DFT results

Calculations on NaLiBa2Sb2 [Pmma] with r²SCAN+rVV10 yield an average volume per atom of 33.2 A^3/atom.
With r²SCAN, we obtain for YRuGa3 [Pm-3m] a calculated energy band gap of 0.00 eV.
Calculations on BaAu2O4 [I4_1/a] with r²SCAN, of the electrons alone, at long wavelengths yield a refractive index of 2.420 and a birefringence magnitude of 0.354.
Calculations on 2H-WS2 [P63/mmc] with r²SCAN, of the electrons alone yield a birefringence magnitude of 1.311 and a refractive index of 3.264. In experiments on it, the size of the birefringence is 1.31 (roughly, optically negative, for light of 1,550 nm, by spectroscopic ellipsometry, on exfoliated multilayer flakes) and the refractive index is 2.44 (layered, uniaxial, at 1550 nm, along c, spectroscopic ellipsometry).
With PBEsol, at 300 K with vibrations, we obtain for Li2La3I5 [P-3m1] a PBEsol volume at 300 K including vibrational effects of 29.49 A^3/atom.
With r²SCAN+rVV10, we obtain for ZrCl [R-3m] a LSPR quality factor −ε′/ε″ (λ = 1550 nm) of 0.00, a reflectance at 1550 nm of 34 % and a 1550 nm reflectivity contrast between light polarizations of 5 points.
With Boltzmann equation in r²SCAN, we obtain for β-osmium tetraphosphide (temperature: 300) an average κ_L (r2SCAN, 300 K) of 26.3 W m⁻¹ K⁻¹, a minimum principal component of κ_ph(300 K) from the BTE at the r²SCAN level of 25.11 W m⁻¹ K⁻¹, an anisotropy factor κ_lat(max)/κ_lat(min) at T = 300 K from the BTE with the r2SCAN meta-GGA of 1.10, a mean relative spectral width of the phonon modes at 300 K from Boltzmann transport theory at the r²SCAN level of 0.4 % and a relative coherence contribution to the lattice thermal conductivity at 300 K (BTE, r2SCAN) of 0.0 %.
With r²SCAN, we obtain for double perovskite LiSr2ReO6 [Fm-3m] a density of 6.38 g/cm³, an energy above the lowest-energy combination of other phases of 6 meV per atom and an E_coh of 5.55 eV atom⁻¹.
With r²SCAN, we obtain for Mg3ZrN3F [Pm-3m] a net magnetization of 0.00 μB per atom.
Calculations on Li3(N3)Cl2 [C2/m] (compare: mixture) with RPBE yield a bandgap computed using the RPBE functional of 4.29 eV.
With r²SCAN, we obtain for LaRu2Ga2 [P4/mmm] a highest magnetic moment on any atom of 0.58 Bohr magnetons, a μ_0M_s of 0.13 T, a modulus of the electron spin polarization P(E_F) of 41 % and an energy advantage of parallel spin alignment over the best alternative arrangement of 14 meV per magnetic atom.
Calculations on nordenskiöldine (CaSn(BO3)2) (gap: HSE06, wavelength: 589, thickness: 500) with r²SCAN with independent particles and HSE06's gap yield an ε_∞ (IPA) of 2.97.